At the DFT-PBEsol level, rhombohedral C1 In2 O1 (space group R-3m, No. 166) shows a N(E) within ~0.2 eV of EF of 0.201 states/eV per atom and a mean Fermi velocity ⟨vF⟩ of 4.936 10⁵ m/s. In experiments on Ni (Fm-3m), the shear modulus is 79.3 GPa (polycrystal), the Young's modulus is 199.5 GPa (soft) and the C11 is 248.1 GPa (single crystal, 300 K). At the AM05 level, face-centered cubic nickel shows a N(E) within ~0.2 eV of EF of 1.625 states/eV per atom, a mean Fermi velocity ⟨vF⟩ of 2.950 10⁵ m/s, a spin polarization around the Fermi energy of -79.33 %, a GH of 115.3 GPa, a modulus of elasticity (Hill average) of 297.3 GPa and an elastic stiffness constant C11 of 329.5 GPa. At the DFT (LDA) level, NbGa3 (space group I4/mmm) shows a N(E) within ~0.2 eV of EF of 0.158 states/eV per atom and a mean Fermi velocity ⟨vF⟩ of 3.568 10⁵ m/s. According to DFT (r2SCAN), tetragonal Ba1 Ni2 P2 (space group I4/mmm, No. 139) (biaxially strained by +2% in the (001) plane) has a N(E) within ~0.2 eV of EF of 0.674 states/eV per atom. At the DFT (LDA) level, dyscrasite (Ag3Sb) (space group Pmm2, No. 25) shows a N(E) within ~0.2 eV of EF of 0.291 states/eV per atom and a mean Fermi velocity ⟨vF⟩ of 9.266 10⁵ m/s. At the DFT-PBE level, bcc cesium shows a N(E) within ~0.2 eV of EF of 1.276 states/eV per atom and a mean Fermi velocity ⟨vF⟩ of 5.470 10⁵ m/s. At the PW91 level, hexagonal B4 Cr1 Fe1 (space group P-6m2, No. 187) (under uniaxial strain of +1% in the [1-100] direction) shows a N(E) within ~0.2 eV of EF of 0.478 states/eV per atom. According to DFT-PBE, rhombohedral C5 Nb1 Ta2 Ti2 (space group R3m, No. 160) (-1.5% equibiaxial strain in (0001), other strain components zero) has a N(E) within ~0.2 eV of EF of 0.297 states/eV per atom, an elastic strain energy of 11.17 meV per atom and a mean in-plane stress σ∥ (positive = tensile) of -11.22 GPa. According to PBE+SOC, TaN (space group P63mc) has a N(E) within ~0.2 eV of EF of 0.210 states/eV per atom and a mean Fermi velocity ⟨vF⟩ of 3.144 10⁵ m/s. At the MS2 level, tetragonal Ga1 Si1 (space group I-4m2, No. 119) shows a N(E) within ~0.2 eV of EF of 0.409 states/eV per atom and a mean Fermi velocity ⟨vF⟩ of 11.78 10⁵ m/s. At the rSCAN level, 2H-NbS2 (space group P63/mmc) shows a N(E) within ~0.2 eV of EF of 0.838 states/eV per atom. At the rev-vdW-DF2 level, monoclinic In1 Nb1 S2 Se2 (space group Pm, No. 6) (+1.5% [001] uniaxial strain, lateral dimensions fixed) (remark: doubtful) shows a N(E) within ~0.2 eV of EF of 0.188 states/eV per atom. At the LDA (VWN) level, hexagonal Nb4 O1 P2 (space group P-6m2, No. 187) shows a N(E) within ~0.2 eV of EF of 0.475 states/eV per atom. In experiments on Ge (Fd-3m), the shear modulus is 55 GPa (polycrystal, 298 K), the Young's modulus is 132 GPa, the C11 is 129 GPa (cubic, single crystal, 298 K), the C12 is 48 GPa (single crystal, 300 K) and the C44 is 66.66 GPa (single crystal, 298 K). According to rVV10, diamond-cubic germanium has a N(E) within ~0.2 eV of EF of 0.055 states/eV per atom, a GH of 39.01 GPa, a modulus of elasticity (Hill average) of 94.43 GPa, an elastic stiffness constant C11 of 92.44 GPa, an elastic stiffness constant C12 of 35.33 GPa and an elastic stiffness constant C44 of 48.07 GPa. At the revTPSS level, TiNbRu2 (space group P4/mmm) shows a N(E) within ~0.2 eV of EF of 0.771 states/eV per atom and a mean Fermi velocity ⟨vF⟩ of 3.370 10⁵ m/s. At the PW91 level, monoclinic Ag1 Bi2 Cu1 Ni4 (space group Pm, No. 6) shows a N(E) within ~0.2 eV of EF of 0.733 states/eV per atom.